First-principles data

Calculations on cubic TiIn in Pm-3m, No. 221 (on the lattice of HfIn) with vdW-DF-cx yield a theoretical VBM–CBM gap of 0.0 eV.
Calculations on orthorhombic VSnS4 in Cmmm, No. 65 (at 2 GPa) with AM05 yield a theoretical VBM–CBM gap of 0.0 eV.
Calculations on hexagonal Ti4InAlO2 in P-6m2, No. 187 (-1.6% biaxial strain in the (10-10) plane) with optB88-vdW yield a theoretical VBM–CBM gap of 0.0 eV.
With PBE0, we obtain for monoclinic SnGe3Se4 in C2/m, No. 12 (remark: doubtful: the k-points may have missed a band edge, or a crossing of bands) a theoretical VBM–CBM gap of 0.7 eV.
Calculations on La3Rh2 in R-3 with r2SCAN yield a theoretical VBM–CBM gap of 0.0 eV.
Calculations on 2H-silicon with HSE06@PBE yield a theoretical VBM–CBM gap of 0.9 eV. When it is measured, the band gap is 1.2 eV (4-layer polytype, optical transmission).
With PBE, we obtain for orthorhombic hafnium pentatelluride in Cmcm, No. 63 a theoretical VBM–CBM gap of 0.0 eV. In the lab, it shows a band gap of 0.01 eV (single crystal, 4.2 K, magneto-infrared Landau level spectroscopy).
Calculations on HfTaN2 in P4/nmm with r2SCAN yield a theoretical VBM–CBM gap of 0.0 eV.
With HSE06@PBE, we obtain for wurtzite GaP in P63mc a theoretical VBM–CBM gap of 2.0 eV. Experimentally, GaP (wurtzite, P63mc) has a band gap of 2.13 eV (nanostructure, 4 K).
Calculations on trigonal Cd2Mg6S5Se3 in P3m1, No. 156 (+3% biaxial strain in the (0001) plane) with PBE0@PBE yield a theoretical VBM–CBM gap of 3.1 eV.
With PBEsol, we obtain for monoclinic PtCu5Sn6 in C2/m, No. 12 (+1% biaxial strain in the (001) plane) a theoretical VBM–CBM gap of 0.0 eV.
With PBE0, we obtain for rhombohedral sodium niobium oxide in R3m, No. 160 (+2.4% biaxial strain in the (0001) plane, other dimensions held) a theoretical VBM–CBM gap of 4.7 eV. As measured, unstrained NaNbO3 (Pbcm) has a band gap of 3.78 eV (295 K, spectroscopic ellipsometry).
With PBE0@PBE, we obtain for AlGaN2 in P3m1 a theoretical VBM–CBM gap of 4.6 eV.
With GFN1-xTB (tight binding), we obtain for SnSi11 in C222 (+1.5% biaxial strain in the (001) plane) a theoretical VBM–CBM gap of 0.0 eV.
Calculations on Fe2P-type MnFeP with LDA yield a theoretical VBM–CBM gap of 0.0 eV.
With PBEsol, we obtain for tetragonal Sr2TiSnO6 in P4/mmm, No. 123 a theoretical VBM–CBM gap of 1.9 eV.